Computed values

HfSe2 (R-3m), temperature: 300 | Boltzmann equation in PET-OMAD (on a structure that the potential relaxed and DFT didn't) | κ-weighted median phonon MFP (MLIP, BTE, 300 K) 57.3 nm
Li$_{2}$ThCd (Fm$\bar{3}$m) | r2SCAN | volume 21 Å3/atom
CsYTe$_{2}$ (R$\bar{3}$m) | r2SCAN+rVV10 | m$_{p}$* (large electron polaron) 0.602 m₀ | Fröhlich polaron coupling constant α$_{e}$ of conduction-band electrons 1.55 | electron Fröhlich polaron binding energy E$_{pol}$ 31.5 meV | dimensionless Fröhlich parameter α (holes) 1.58 | large hole polaron binding energy 31.6 meV | average energy of the polar LO modes 20 meV
B2 PdBe (Pm$\bar{3}$m) | r2SCAN+rVV10 | energy width of the hyperbolic regime 0.00 eV | metric chroma (C*) 9 | lightness index L* 78 | CIELAB a* 4 | b* color value (+ yellow, − blue) 8 | minimum plasma energy over polarizations 7.31 eV
Rb$_{2}$ZnCl$_{4}$ (rubidium tetrachlorozincate) (Pnma) | r2SCAN+rVV10 | volume 29 Å3/atom; vs experiment: volume 29.95 Å³/atom (diffraction)
monoclinic sodium antimony disulfide | r2SCAN | calculated density 3.56 g/cm³ | energy relative to competing phases -58 meV atom⁻¹ | cohesive energy 3.19 eV per atom; vs experiment: NaSbS2 (β, NaCl type, high-temperature modification, Fm-3m): density 3.54 g/cm³ (directly measured, not X-ray density)
Ba(IO$_{3}$)$_{2}$ (barium iodate) (R3) | optB86b-vdW | magnetization M 0.0 μB per atom
SnClF (tin(II) chloride fluoride) (Pnma) | r2SCAN with independent particles and HSE06's gap, at 589 nm | birefringence at 589 nm (if below the direct band gap) 0.108 | refractive index at 589 nm (for photon energies below the direct gap) 2.00
Ba$_{3}$ZrO$_{5}$ (Amm2) | r2SCAN | volume 18 Å3/atom
SrBiO$_{2}$I (Cmcm) | HSE06 | high-frequency dielectric constant ε$_{∞}$ 4.31 | frequency of the lowest-lying optic mode at the zone centre 49 cm^-1 | wavenumber of the highest vibrational mode at the Brillouin zone center with TO–LO splitting 578 cm^-1
BaSr$_{2}$As$_{14}$ (P2$_{1}$/c) | r2SCAN+rVV10 | magnetization M 0.0 μB per atom
Nb$_{2}$Mo$_{2}$O$_{11}$ (C2/m) | r2SCAN | high-frequency dielectric constant ε$_{∞}$ 4.84